DFT (r2SCAN) gives a Ca atom occupying a Co lattice site (CaCo) in C15 TiCo₂ (substituted fraction x = 1/16) a lattice constant a of 6.692 Å, an average bond length at the dopant site (6 nearest neighbors) of 2.488 Å and an atomic volume change ΔΩ/Ω0 of 5.270 %.
DFT (r2SCAN) predicts that PtNi2CuAl4 in Pmmm has a lattice constant a of 2.946 Å, a lattice parameter b of 5.834 Å and a c-axis length of 5.914 Å.
DFT-PBEsol gives a Ta atom occupying a Ga lattice site (TaGa) in full-Heusler FeCo₂Ga (substituted fraction x = 1/8) a lattice constant a of 5.669 Å, an average bond length at the dopant site (8 nearest neighbors) of 2.474 Å and an atomic volume change ΔΩ/Ω0 of 1.720 %.
DFT (r2SCAN) gives TaNb2W5 in I4/mmm a lattice constant a of 4.540 Å and a c-axis length of 12.85 Å.
DFT (r2SCAN) gives TiCu₂Sb in #123 a lattice constant a of 3.905 Å and a c-axis length of 4.015 Å.
r2SCAN+D3(BJ) gives Al substituting for In (site 2 of 2) in γ-InSe in R3m (1 in 14) a lattice constant a of 3.999 Å, a c-axis length of 25.42 Å, an average bond length at the dopant site (4 nearest neighbors) of 2.495 Å and an atomic volume change ΔΩ/Ω0 of -1.068 %.
DFT (r2SCAN) predicts that a C atom occupying a N lattice site (CN) in KTaN₂ in #122 (substituted fraction x = 1/16) has a lattice constant a of 5.841 Å, a c-axis length of 8.715 Å, an average bond length at the dopant site (2 nearest neighbors) of 2.039 Å and an atomic volume change ΔΩ/Ω0 of 1.270 %.
HSE06+D3 gives TeOS in P21/m a lattice constant a of 4.437 Å, a lattice parameter b of 3.533 Å, a c-axis length of 7.517 Å, a crystal density of 4.984 g cm⁻³, a nearest-neighbor distance averaged over all atoms of 2.101 Å and an average distance between S and its 2 nearest neighbours of 2.474 Å.
DFT (r2SCAN) predicts that Hf₄GaAsN₂ in #187 has a lattice constant a of 3.310 Å, a c-axis length of 12.94 Å, a crystal density of 11.99 g cm⁻³, a nearest-neighbor distance averaged over all atoms of 2.393 Å and a smallest interatomic separation of 2.258 Å.
DFT (r2SCAN) gives Pb8S4Se3Te in P-1 a lattice constant a of 4.329 Å, a lattice parameter b of 7.486 Å and a c-axis length of 15.01 Å.
DFT (r2SCAN) gives a Ge atom occupying a P lattice site (GeP) in KZnP in #194 (substituted fraction x = 1/8) a lattice constant a of 4.071 Å, a c-axis length of 10.28 Å, an average bond length at the dopant site (3 nearest neighbors) of 2.404 Å and an atomic volume change ΔΩ/Ω0 of 1.842 %.
DFT (r2SCAN) predicts that a Se atom occupying a S lattice site (SeS) in Sc₄S in #166 (substituted fraction x = 1/7) has a lattice constant a of 3.444 Å, a c-axis length of 33.61 Å, an average bond length at the dopant site (6 nearest neighbors) of 2.630 Å and an atomic volume change ΔΩ/Ω0 of 0.778 %.
DFT (r2SCAN) gives a N atom occupying a S lattice site (NS) in MnNi₃S₄ in #215 (substituted fraction x = 1/16) a lattice constant a of 5.075 Å, an average bond length at the dopant site (4 nearest neighbors) of 1.858 Å and an atomic volume change ΔΩ/Ω0 of -1.917 %.
DFT (r2SCAN) predicts that Sc₄AsS₂ in #11 has a lattice constant a of 3.693 Å, a lattice parameter b of 12.15 Å and a c-axis length of 6.266 Å.
DFT-PBEsol predicts that X1-gadolinium oxyorthosilicate has a lattice constant a of 9.101 Å, a lattice parameter b of 6.998 Å, a c-axis length of 6.718 Å and a lattice angle β of the conventional cell of 107.3 degrees. Experimentally, it has a = 9.12, b = 7.06, c = 6.73 Å (on the paper's own axes).
DFT-PBEsol predicts that W substituting for V in FeVO4 in I-4m2 (1 in 4) has a lattice constant a of 5.836 Å, a c-axis length of 8.211 Å, an average bond length at the dopant site (4 nearest neighbors) of 1.778 Å and an atomic volume change ΔΩ/Ω0 of 3.084 %.